Relaxed structures from a DFT study of Ir on Mg's site in MgF2 (P42/mnm)

They can include metastable forms and reference structures, such as a clean host or a free molecule. Learned potentials proposed many of the starting structures, and made any amorphous part.

A periodic cell (F52IrMg25, charge -3), relaxed in DD-RSH-CAM with forces of up to 0.37 eV/Å left:
78
Lattice="9.2388 0 -3.0447 0 4.6194 -9.1341 4.6194 9.2388 0" pbc="T T T"
Mg 6.891 7.037 -10.659
F 10.155 8.382 -10.665
Mg 11.624 11.531 -10.651
F 8.446 10.212 -10.633
F 10.162 12.932 -10.553
F 8.136 5.683 -10.189
Mg 4.6 4.655 -9.157
F 1.342 6.22 -9.23
F 3.195 7.914 -9.156
Mg 9.253 4.633 -9.143
F 5.895 6.131 -9.089
F 10.654 6.071 -9.143
F 7.791 7.972 -9.103
Mg 9.258 9.271 -9.146
Mg 4.476 9.527 -9.139
F 6.124 10.643 -9.15
F 10.642 10.668 -9.095
F 12.48 12.417 -9.106
F 7.879 12.459 -9.123
F 3.662 11.486 -9.043
Mg 2.288 6.955 -7.655
Mg 6.895 6.981 -7.655
F 10.148 8.354 -7.671
F 5.547 3.763 -7.638
F 3.676 5.522 -7.627
F 8.336 5.567 -7.57
F 5.505 8.401 -7.621
F 12.988 10.137 -7.595
F 8.359 10.189 -7.639
Mg 11.587 11.543 -7.593
Mg 6.925 11.587 -7.63
F 3.571 9.941 -7.36
F 1.028 3.674 -7.343
F 10.668 6.018 -6.162
F 7.767 7.895 -6.17
Mg 9.222 9.265 -6.158
F 3.312 3.18 -6.094
F 7.838 3.297 -6.144
Mg 4.654 4.634 -6.122
Mg 9.282 4.663 -6.118
F 6.023 6.062 -6.119
F 3.248 7.749 -6.075
F 6.092 10.602 -6.087
F 10.63 10.675 -6.127
Mg 4.66 9.178 -6.022
F 9.96 8.157 -4.839
Mg 2.375 2.303 -4.607
F 0.944 3.736 -4.563
F 5.576 3.741 -4.648
F 10.184 3.803 -4.598
F 3.752 5.494 -4.616
F 8.371 5.562 -4.638
Mg 2.331 6.906 -4.566
Mg 6.993 6.977 -4.574
F 5.582 8.315 -4.599
F 8.401 10.127 -4.6
Mg 7.05 2.353 -4.515
Mg 11.692 7.104 -4.506
Ir 8.659 0.656 -3.547
F 11.579 8.786 -3.38
F 1.493 1.459 -3.133
F 3.274 3.202 -3.105
Mg 4.708 4.58 -3.087
Mg 9.254 4.688 -3.08
F 6.167 5.92 -3.132
F 3.223 7.822 -3.119
F 8.059 7.763 -3.105
Mg 9.509 9.183 -3.122
F 5.774 1.701 -2.968
F 10.594 6.106 -3.046
F 7.685 3.571 -2.937
Mg 4.65 9.293 -2.884
F 5.804 8.136 -1.969
F 3.646 5.457 -1.767
Mg 2.331 2.328 -1.582
Mg 7.053 6.906 -1.564
F 3.708 0.885 -1.53
F 5.486 3.837 -1.435

A periodic cell (F52IrMg25, charge -4, net moment 1 μB), relaxed in DD-RSH-CAM:
78
Lattice="9.2388 0 -3.0447 0 4.6194 -9.1341 4.6194 9.2388 0" pbc="T T T"
F 8.256 9.926 -10.922
Mg 6.904 6.936 -10.659
Mg 11.513 11.567 -10.645
F 10.073 12.976 -10.614
F 8.233 5.669 -10.391
F 10.178 8.484 -10.326
Ir 1.797 4.586 -9.163
Mg 9.195 4.633 -9.187
Mg 4.358 4.815 -9.095
F 10.644 6.021 -9.065
F 5.947 6.096 -9.1
F 3.266 7.885 -9.129
F 7.712 7.955 -9.086
Mg 4.608 9.252 -9.12
Mg 9.065 9.498 -9.12
F 6.021 10.539 -9.137
F 10.715 10.654 -9.089
F 8.357 11.412 -9.141
F 12.365 12.498 -9.085
Mg 2.248 6.822 -7.662
Mg 6.993 11.604 -7.677
F 5.455 3.762 -7.605
F 8.309 5.574 -7.624
Mg 6.889 6.949 -7.599
Mg 11.501 7.005 -7.645
F 5.504 8.347 -7.565
F 10.084 8.384 -7.577
F 3.714 10.151 -7.588
F 12.956 10.175 -7.617
Mg 11.508 11.589 -7.608
F 8.172 9.983 -7.361
F 4.005 5.875 -7.321
F 5.442 12.671 -7.26
F 7.754 3.3 -6.134
Mg 4.639 4.638 -6.054
Mg 9.206 4.689 -6.148
F 10.603 6.101 -6.139
F 12.339 7.86 -6.134
Mg 4.601 9.255 -6.067
F 10.568 10.679 -6.127
F 3.254 3.205 -6.042
F 6.141 5.957 -6.031
F 7.848 7.763 -6.036
F 3.187 7.907 -6.028
Mg 9.228 9.187 -6.038
F 6.045 10.567 -5.996
F 10.275 3.861 -4.853
F 12.88 10.242 -4.877
Mg 2.289 2.314 -4.576
Mg 6.94 2.28 -4.599
F 0.855 3.733 -4.568
F 5.487 3.657 -4.585
F 8.383 5.485 -4.594
Mg 11.549 6.899 -4.563
F 5.518 8.287 -4.621
F 10.123 8.298 -4.562
F 3.722 5.55 -4.536
Mg 6.967 6.862 -4.516
F 8.358 10.123 -4.543
F 6.097 5.822 -3.161
F 1.432 1.384 -3.088
F 6.089 1.358 -3.108
F 7.735 3.199 -3.1
F 3.201 3.258 -3.125
Mg 4.619 4.595 -3.054
F 7.903 7.797 -3.079
F 10.179 2.481 -3.04
Mg 9.392 4.308 -3.03
F 10.632 5.884 -3.036
F 12.265 7.709 -3.041
Mg 4.616 9.195 -3.021
Mg 9.29 9.235 -3.031
F 5.426 7.859 -2.016
F 3.956 1.211 -1.764
F 3.698 5.491 -1.555
Mg 2.27 2.283 -1.477
F 5.489 3.698 -1.532
Mg 7.019 6.906 -1.482

A periodic cell (F52IrMg25, charge -5), relaxed in DD-RSH-CAM with forces of up to 0.11 eV/Å left:
78
Lattice="9.2388 0 -3.0447 0 4.6194 -9.1341 4.6194 9.2388 0" pbc="T T T"
Mg 6.835 6.749 -10.781
Mg 11.599 11.738 -10.74
F 10.167 8.365 -10.617
F 8.381 10.161 -10.639
F 9.78 12.577 -10.386
F 8.481 6.009 -10.167
Mg 9.233 4.654 -9.16
Mg 4.476 9.562 -9.152
F 3.745 11.401 -9.166
Mg 4.56 4.622 -9.139
F 5.974 6.039 -9.08
F 1.591 6.151 -9.131
F 3.226 7.986 -9.128
Mg 9.258 9.268 -9.117
F 6.156 10.653 -9.076
F 7.806 8.046 -8.969
F 10.667 10.595 -9.025
F 7.728 12.528 -9.037
F 12.447 12.47 -9.045
Mg 6.906 7.006 -7.67
F 5.481 3.723 -7.638
F 3.748 5.568 -7.598
F 8.377 5.611 -7.568
Mg 2.316 6.962 -7.621
F 10.158 8.303 -7.636
F 5.476 8.367 -7.572
F 13.01 10.118 -7.613
F 8.386 10.215 -7.582
Mg 11.578 11.54 -7.593
Mg 6.921 11.573 -7.564
F 0.98 3.604 -7.291
F 3.613 10.037 -7.337
F 7.803 3.382 -6.275
F 10.696 5.935 -6.169
Mg 9.265 4.609 -6.12
Mg 4.663 4.657 -6.131
F 1.539 5.988 -6.054
F 6.035 6.087 -6.141
F 3.252 7.768 -6.051
F 7.705 7.917 -6.148
Mg 9.234 9.214 -6.121
F 10.626 10.639 -6.141
F 3.297 3.186 -6.05
Mg 4.648 9.18 -6.032
F 6.112 10.556 -6.041
F 8.529 1.393 -5.017
F 9.817 7.928 -4.887
F 5.697 3.837 -4.809
Mg 2.379 2.261 -4.569
F 0.924 3.681 -4.566
F 10.153 3.714 -4.594
F 3.797 5.476 -4.615
F 8.364 5.516 -4.612
Mg 6.982 6.921 -4.578
F 5.549 8.283 -4.559
F 8.421 10.11 -4.609
Mg 2.372 6.839 -4.547
Mg 11.623 7.082 -4.512
Mg 6.855 2.097 -4.418
F 3.244 7.821 -3.156
F 1.544 1.335 -3.105
F 3.13 3.218 -3.087
Mg 9.25 4.597 -3.056
F 6.162 5.904 -3.088
F 10.62 5.947 -3.057
F 7.916 7.763 -3.086
Mg 9.643 8.955 -3.072
Ir 12.126 9.19 -3.05
F 5.451 2.44 -3.013
F 7.825 3.319 -3.025
Mg 4.835 4.33 -3.033
Mg 4.643 9.246 -2.958
F 3.709 5.365 -1.858
F 5.647 8.197 -1.793
F 3.777 0.912 -1.506
Mg 2.344 2.288 -1.531
Mg 6.984 6.937 -1.517
F 5.613 3.906 -1.226

A periodic cell (F52IrMg25, charge -1), relaxed in DD-RSH-CAM with forces of up to 0.21 eV/Å left:
78
Lattice="9.2388 0 -3.0447 0 4.6194 -9.1341 4.6194 9.2388 0" pbc="T T T"
Mg 6.86 6.983 -10.6
F 10.131 8.319 -10.634
F 8.385 10.131 -10.645
Mg 11.538 11.555 -10.636
F 10.161 12.978 -10.616
F 8.039 5.745 -9.961
F 6.056 10.639 -9.159
F 7.853 12.433 -9.152
Mg 4.585 4.641 -9.128
Mg 9.208 4.643 -9.081
F 10.665 6.029 -9.103
F 1.473 6.068 -9.145
F 5.804 6.158 -9.05
F 3.219 7.849 -9.136
F 7.712 8.016 -9.06
Mg 9.228 9.242 -9.115
Mg 4.625 9.253 -9.139
F 10.642 10.637 -9.122
F 12.462 12.402 -9.096
F 5.527 3.726 -7.62
F 3.67 5.493 -7.581
Mg 2.3 6.929 -7.604
Mg 6.92 6.929 -7.614
F 10.129 8.329 -7.611
F 5.499 8.37 -7.602
F 12.95 10.132 -7.631
F 3.706 10.156 -7.627
F 8.359 10.186 -7.588
Mg 11.55 11.542 -7.594
Mg 6.924 11.566 -7.632
F 0.916 3.715 -7.496
F 8.329 5.527 -7.469
F 3.228 3.208 -6.088
F 7.834 3.196 -6.073
Mg 4.628 4.616 -6.091
Mg 9.253 4.6 -6.061
F 6.019 6.016 -6.087
F 10.673 6.01 -6.079
F 3.189 7.848 -6.099
F 7.844 7.842 -6.091
Mg 9.235 9.242 -6.087
Mg 4.609 9.257 -6.118
F 6.03 10.661 -6.105
F 10.635 10.65 -6.09
F 5.532 8.329 -4.709
F 12.949 10.143 -4.681
Mg 2.313 2.315 -4.585
F 5.505 3.672 -4.589
F 10.156 3.701 -4.551
F 3.735 5.528 -4.567
F 8.362 5.486 -4.576
Mg 2.312 6.929 -4.566
Mg 6.943 6.929 -4.564
Mg 11.561 6.928 -4.573
F 10.194 8.366 -4.598
F 8.336 10.131 -4.558
Mg 6.938 2.291 -4.546
F 0.913 3.726 -4.547
F 1.4 1.457 -3.083
F 3.221 3.221 -3.057
Mg 4.635 4.616 -3.063
F 6.148 5.846 -3.117
F 8.063 7.697 -3.13
F 3.201 7.827 -3.074
Mg 4.656 9.215 -3.097
F 6.011 1.424 -3.026
F 7.807 3.219 -3.019
Mg 9.236 4.605 -3.039
F 10.642 6.007 -3.042
F 12.388 7.788 -3.033
Mg 9.278 9.216 -3.05
F 5.835 8.123 -2.217
F 3.702 0.879 -1.562
Mg 7.004 6.875 -1.578
Mg 2.324 2.302 -1.544
F 5.477 3.726 -1.533
F 3.731 5.538 -1.544
Ir 4.619 9.23 -0.001

A periodic cell (F52IrMg25, charge -4, net moment 1 μB), relaxed in HSE06 with forces of up to 0.22 eV/Å left:
78
Lattice="9.2388 0 -3.0447 0 4.6194 -9.1341 4.6194 9.2388 0" pbc="T T T"
F 8.266 9.956 -10.912
Mg 6.909 6.929 -10.661
Mg 11.539 11.593 -10.66
F 10.086 12.977 -10.605
F 8.258 5.658 -10.463
F 10.199 8.47 -10.351
Ir 1.767 4.571 -9.194
Mg 9.2 4.636 -9.217
Mg 4.347 4.765 -9.086
F 10.644 6.001 -9.068
F 5.961 6.053 -9.108
F 3.217 7.894 -9.123
F 7.734 7.952 -9.099
Mg 4.6 9.246 -9.114
Mg 9.082 9.503 -9.121
F 6.058 10.506 -9.133
F 10.758 10.627 -9.095
F 8.428 11.484 -9.127
F 12.366 12.522 -9.08
Mg 2.22 6.799 -7.684
Mg 6.994 11.618 -7.692
F 5.467 3.75 -7.6
F 8.32 5.585 -7.643
Mg 6.888 6.94 -7.607
Mg 11.504 7.008 -7.649
F 5.503 8.329 -7.562
F 10.074 8.38 -7.606
F 3.725 10.173 -7.591
F 12.969 10.193 -7.591
Mg 11.518 11.588 -7.601
F 8.152 9.986 -7.366
F 4.014 5.891 -7.346
F 5.377 12.645 -7.348
Mg 9.216 4.699 -6.152
F 3.236 3.23 -6.056
F 7.772 3.312 -6.118
Mg 4.631 4.643 -6.056
F 10.609 6.107 -6.135
F 12.32 7.906 -6.141
Mg 4.597 9.257 -6.059
F 10.568 10.663 -6.124
F 6.153 5.931 -6.028
F 7.852 7.76 -6.037
F 3.185 7.914 -6.039
Mg 9.229 9.184 -6.041
F 6.036 10.575 -6.012
F 10.301 3.87 -4.844
F 12.896 10.234 -4.809
Mg 2.288 2.314 -4.578
Mg 6.943 2.279 -4.594
F 5.47 3.637 -4.588
F 0.862 3.72 -4.584
F 8.405 5.498 -4.571
Mg 11.577 6.93 -4.55
F 5.524 8.271 -4.604
F 10.123 8.292 -4.555
F 3.719 5.573 -4.531
Mg 6.968 6.861 -4.508
F 8.347 10.135 -4.545
F 1.426 1.365 -3.088
F 6.081 1.352 -3.103
F 10.087 2.409 -3.058
F 7.698 3.25 -3.098
F 3.196 3.254 -3.119
F 6.111 5.807 -3.145
F 7.885 7.824 -3.062
Mg 9.395 4.316 -3.042
Mg 4.618 4.589 -3.048
F 10.644 5.913 -3.034
F 12.319 7.783 -3.042
Mg 4.623 9.19 -2.982
Mg 9.284 9.235 -3.025
F 5.344 7.792 -1.958
F 3.944 1.206 -1.73
Mg 2.241 2.258 -1.465
F 5.472 3.672 -1.517
F 3.696 5.497 -1.55
Mg 7.017 6.924 -1.46

A periodic cell (F52IrMg25, charge -2, net moment 1 μB), relaxed in HSE06:
78
Lattice="9.2388 0 -3.0447 0 4.6194 -9.1341 4.6194 9.2388 0" pbc="T T T"
Mg 6.901 7.023 -10.657
F 10.177 8.39 -10.669
F 8.4 10.174 -10.718
Mg 11.644 11.573 -10.668
F 10.187 12.975 -10.639
F 8.19 5.693 -10.4
Mg 4.607 4.655 -9.162
Mg 9.255 4.667 -9.221
F 1.446 6.14 -9.184
F 3.291 7.845 -9.202
Mg 9.25 9.291 -9.162
F 6.16 10.565 -9.203
F 7.901 12.445 -9.178
F 5.925 6.125 -9.127
F 10.555 6.176 -9.125
F 7.798 7.964 -9.125
Mg 4.57 9.353 -9.107
F 10.616 10.717 -9.129
F 12.472 12.49 -9.057
F 4.219 11.785 -8.281
Mg 2.285 6.916 -7.669
Mg 11.516 6.937 -7.661
Mg 6.922 6.964 -7.65
Mg 6.906 11.611 -7.65
F 5.553 3.771 -7.633
F 3.716 5.531 -7.619
F 8.329 5.581 -7.601
F 5.549 8.389 -7.625
F 10.148 8.408 -7.634
F 8.326 10.201 -7.643
F 12.946 10.164 -7.632
Mg 11.553 11.583 -7.611
F 3.436 9.797 -7.497
F 1.358 3.946 -7.278
F 3.395 3.102 -6.053
F 7.828 3.294 -6.108
Mg 4.615 4.638 -6.112
Mg 9.265 4.669 -6.129
F 6.017 6.056 -6.105
F 10.652 6.079 -6.104
F 3.287 7.72 -6.094
F 7.821 7.879 -6.139
Mg 4.602 9.199 -6.085
Mg 9.194 9.315 -6.131
F 5.998 10.649 -6.124
F 10.602 10.719 -6.099
F 8.278 1.057 -4.731
F 10.058 8.341 -4.698
Mg 2.306 2.341 -4.608
Mg 6.919 2.401 -4.573
F 0.941 3.773 -4.566
F 5.554 3.787 -4.579
F 10.184 3.766 -4.621
F 3.666 5.491 -4.594
F 8.361 5.555 -4.604
Mg 6.964 6.958 -4.593
Mg 11.613 7.097 -4.623
F 5.585 8.363 -4.612
F 8.301 10.142 -4.557
F 3.249 7.859 -3.258
Ir 13.073 8.735 -3.347
F 1.383 1.464 -3.106
F 5.971 1.518 -3.071
F 3.238 3.222 -3.068
F 7.842 3.3 -3.059
Mg 4.607 4.652 -3.056
Mg 9.318 4.651 -3.087
F 6.072 5.989 -3.111
F 10.697 6.093 -3.085
F 7.972 7.782 -3.107
Mg 4.642 9.249 -3.054
Mg 9.329 9.224 -3.081
F 5.734 8.288 -1.834
F 3.73 0.892 -1.593
F 3.703 5.563 -1.567
Mg 6.999 6.925 -1.573
Mg 2.31 2.292 -1.542
F 5.513 3.783 -1.532

A periodic cell (F52IrMg25, charge -2, net moment 1 μB), relaxed in DD-RSH-CAM with forces of up to 0.23 eV/Å left:
78
Lattice="9.2388 0 -3.0447 0 4.6194 -9.1341 4.6194 9.2388 0" pbc="T T T"
F 10.173 8.402 -10.664
F 8.386 10.17 -10.702
Mg 6.908 7.016 -10.648
Mg 11.603 11.527 -10.618
F 10.171 12.971 -10.637
F 8.188 5.717 -10.318
Mg 4.607 4.656 -9.158
Mg 9.253 4.663 -9.193
F 1.529 6.197 -9.18
F 3.304 7.869 -9.208
Mg 9.239 9.278 -9.158
F 6.112 10.632 -9.173
F 7.886 12.448 -9.175
F 5.935 6.121 -9.116
F 10.605 6.146 -9.132
F 7.784 7.965 -9.115
Mg 4.587 9.341 -9.118
F 10.621 10.689 -9.107
F 12.435 12.489 -9.033
F 4.055 11.87 -8.285
Mg 2.313 6.938 -7.658
Mg 11.526 6.934 -7.676
F 12.968 10.165 -7.657
F 5.53 3.762 -7.63
F 3.733 5.529 -7.61
F 8.345 5.584 -7.581
Mg 6.928 6.96 -7.645
F 5.555 8.381 -7.628
F 10.123 8.392 -7.642
F 8.335 10.196 -7.644
Mg 6.936 11.607 -7.628
Mg 11.552 11.581 -7.599
F 3.507 9.812 -7.503
F 1.3 3.854 -7.225
F 7.807 3.3 -6.106
Mg 4.625 4.636 -6.108
Mg 9.262 4.661 -6.12
F 6.038 6.048 -6.104
F 10.66 6.069 -6.129
F 3.274 7.741 -6.097
F 7.812 7.875 -6.137
Mg 4.627 9.196 -6.095
Mg 9.192 9.307 -6.135
F 6.038 10.634 -6.112
F 10.593 10.724 -6.113
F 3.379 3.126 -6.038
F 12.877 10.296 -4.822
Mg 11.581 7.071 -4.662
F 10.025 8.336 -4.706
Mg 2.315 2.341 -4.6
Mg 6.919 2.395 -4.58
F 5.551 3.776 -4.577
F 10.179 3.778 -4.613
F 3.702 5.499 -4.594
F 8.377 5.552 -4.6
Mg 6.972 6.953 -4.593
F 5.581 8.35 -4.633
F 8.322 10.149 -4.566
F 0.932 3.76 -4.54
Ir 13.02 8.784 -3.408
F 3.232 7.859 -3.287
F 1.415 1.463 -3.104
F 5.994 1.512 -3.069
F 3.241 3.233 -3.07
F 7.834 3.29 -3.062
Mg 9.305 4.649 -3.079
Mg 4.625 4.655 -3.059
F 6.095 5.984 -3.118
F 10.698 6.088 -3.071
F 7.96 7.784 -3.107
Mg 4.648 9.248 -3.095
Mg 9.323 9.225 -3.086
F 5.716 8.257 -1.9
F 3.757 0.899 -1.592
Mg 2.337 2.315 -1.55
F 3.727 5.556 -1.577
Mg 6.986 6.934 -1.572
F 5.532 3.789 -1.541
